Computed values

HgMgSeTe (Pmn2_1, #31) by r2SCAN → a-axis lattice constant 4.449 angstrom, b-axis length 8.863 angstrom, cell parameter along the c axis 6.240 angstrom, theoretical density 5.823 g/cm³, mean distance to the closest neighbouring atom 2.673 angstrom
orthorhombic Sb2S3, -0.75% biaxial strain parallel to (100) by r2SCAN+D3(BJ) → electron band mass 0.41 m_e
LiTaRuSi (F-43m, #216) by PET-OMat-S (machine-learned potential) → GH 100.9 GPa, aggregate Young's modulus Y (VRH) 256.1 GPa, c11 271.0 GPa, c12 141.9 GPa, c44 136.2 GPa, νH 0.269
LiYNiSn (F-43m, #216) by PET-OMat-S (machine-learned potential) (remark: without LO-TO splitting) → highest Γ-point phonon frequency 360 1/cm
RuPd4CoSi3 (Amm2, #38) by MACE-MPA-0 (machine-learned potential) → average volume per atom 13.7 A^3/atom
SnS2 (Fd-3m, #227), at 1 GPa by HSE06 → calculated band-gap energy 2.13 eV; vs measured: SnS2 (2H, P-3m1) at ambient pressure: band gap = 2.2 eV (indirect)
LiHg2GaTe4 (I-42m, #121) by PBEsol+D3(BJ) (remark: doubtful: it includes the strain energy of another functional's geometry) → formation enthalpy -0.29 eV atom⁻¹
ZnScAlSe2Te2 (C2) by evGW@r2SCAN → calculated min. direct gap 2.953 eV
Ag3Pd5 (C2/m, #12), C2/m ordering, 54% unlike pairs by MACE-MPA-0 (machine-learned potential) → energy relative to the ordered Imm2 structure 2.108 meV/atom
Mn2O3 (R-3, #148), -3% biaxial strain parallel to (0001) by r2SCAN → average volume per atom 9.6 A^3/atom; vs measured: unstrained Mn2O3 (R-3): volume = 9.87 Å³/atom (diffraction)
HfSi2 (P6222) by r2SCAN → average volume per atom 16.0 A^3/atom; vs measured: HfSi2 (Cmcm): volume = 16.23 Å³/atom (diffraction)
Sc2VAsO8 (Amm2), +2.25% biaxial strain in the (001) plane by rMS-RPBEl → median optical excitation energy 7.468 eV
VHf2SeS5 (Cm, #8), at 3 GPa by HSE06 (remark: doubtful) → calculated band-gap energy 0.30 eV
Hf3Fe (Cmcm, #63), +3% biaxial strain parallel to (001) by r2SCAN → density of electronic states g(E) within roughly 0.2 eV on either side of the Fermi level 1.125 states/eV per atom, strain energy 17.91 meV/atom, average in-plane stress (σxx + σyy)/2 (tensile > 0) 4.930 GPa
Fe2AlGe (Fmm2) by PBEsol → theoretical density 7.701 g/cm³, mean distance to the closest neighbouring atom 2.426 angstrom, a-axis lattice constant 5.675 angstrom, b-axis length 11.35 angstrom, cell parameter along the c axis 11.32 angstrom
Au2HgGeS3Se (Cm, #8) by PET-OMAD-S (machine-learned potential) (remark: without LO-TO splitting) → highest Γ-point phonon frequency 367 1/cm